DFT results

compound  symmetry  case  lab value  theory  volume per atom [Å^3/atom]
D03 Cu3Al  -  -  -  MACE-MPA-0 (machine-learned potential)  12
V2Mo3  R-3m, No. 166  -  -  MACE-MPA-0 (machine-learned potential)  15
KMgPCl6  P312  +2.4% biaxial strain in the (10-10) plane  -  vdW-DF3-opt1  27
Ir2C  Pnnm, No. 58  -  -  MACE-MPA-0 (machine-learned potential)  12
CsRb5Cl2Br4  C2/m  -  -  HSE12  41
Ba4Ca4Ga3Sn  P1, No. 1  -  -  r2SCAN meta-GGA  37
WZ InP  -  -  InP (F-43m): volume 25.03 Å³/atom (diffraction)  r2SCAN meta-GGA  26
SrCaMgP2  Cmc2_1, No. 36  -  -  optB88-vdW  25
RbKNaBi  F-43m, No. 216  -  -  HSE06 hybrid DFT  37
Nb2Ag  Fmmm  -  -  r2SCAN meta-GGA  18
FeIr5  Cmmm, No. 65  +2.4% uniaxial strain along [100]  -  HSE06 hybrid DFT  14
KTbS2  R-3m, No. 166  -  volume 25.94 Å³/atom (295 K, diffraction)  DFT (PBEsol)  25
ScTi2Nb3Mo3Ga3  Cmm2, No. 35  -  -  r2SCAN meta-GGA  17
CuAu-ordered CuAlS2  -  -  CuAlS2 (I-42d): volume 18.38 Å³/atom (diffraction)  DFT (PBEsol)  18
V2Fe  P-3m1  -  -  HISS+SOC  12
YAgO2  C2/m, No. 12  -  -  SCAN+rVV10  16
monoclinic LuOF  -  -  -  r2SCAN meta-GGA  13
BaAu3Si  I4mm, No. 107  -  -  DFT (PBEsol)  22
NaGeAs  P3m1, No. 156  -  -  r2SCAN meta-GGA  23
La6Sb3Se2S  C2/m  -  -  HSE06 hybrid DFT  31
Y3LuB4  Cm, No. 8  -  -  MACE-MPA-0 (machine-learned potential)  18
Ta3W3Li4  Amm2, No. 38  -  -  BEEF-vdW  17
Hf2Ti2O  P4/mmm, No. 123  +1% uniaxial strain along [110]  -  HSE06 hybrid DFT  16
Ta2Nb2CN  P3m1, No. 156  +1% biaxial strain in the (11-20) plane  -  r2SCAN meta-GGA  14